{"formula": "Li2GeO3", "sg": "Cmc21", "xc": "B3LYP", "static dielectric constant κ": 6.6, "lab value": "static permittivity = 9.5 (single crystal, SAW substrate)"}
{"formula": "gamma-CuI", "sg": "F-43m", "xc": "BLYP", "static dielectric constant κ": 9.4, "lab value": "static permittivity = 6.5"}
{"formula": "GdScO3", "sg": "Pnma", "xc": "PBE+D3", "static dielectric constant κ": 28.6, "lab value": "static permittivity = 21 (orthorhombic perovskite, single crystal, 298 K)"}
{"formula": "ZrO2", "sg": "P42/nmc", "xc": "DFT (PBE)", "static dielectric constant κ": 91.8, "lab value": "static permittivity = 26 (tetragonal, ceramic, 298 K, at 100 kHz)"}
{"formula": "alpha-Mo3Bi2O12", "xc": "r2SCAN meta-GGA", "static dielectric constant κ": 25.3, "lab value": "static permittivity = 19 (ceramic, at microwave frequency)"}
{"formula": "ZnY2BaO5", "sg": "Pnma", "xc": "B3LYP", "static dielectric constant κ": 21.8, "lab value": "static permittivity = 15.4 (ceramic, microwave frequency)"}
{"formula": "Mg2Si", "sg": "Fm-3m", "xc": "r2SCAN+D4", "static dielectric constant κ": 19.4, "lab value": "static permittivity = 20"}
{"formula": "trirutile-type Ta2MgO6", "xc": "r2SCANh", "static dielectric constant κ": 30.3, "lab value": "static permittivity = 30.5 (powder, microwave dielectric measurement)"}
{"formula": "GdLiF4", "sg": "I4_1/a", "xc": "HSEsol", "static dielectric constant κ": 7.8}
{"formula": "LiZnPO4", "sg": "Cc", "xc": "revPBE", "static dielectric constant κ": 6.2}
{"formula": "ZnMoO4", "sg": "P-1", "xc": "revPBE+D3", "remark": "D3 may have made this false", "static dielectric constant κ": 9.1, "lab value": "static permittivity = 8.67 (ceramic, microwave frequency)"}
{"formula": "Ba5Ta4O15", "sg": "P-3m1", "xc": "revPBE", "static dielectric constant κ": 78.7, "lab value": "static permittivity = 30 (ceramic, microwave frequency)"}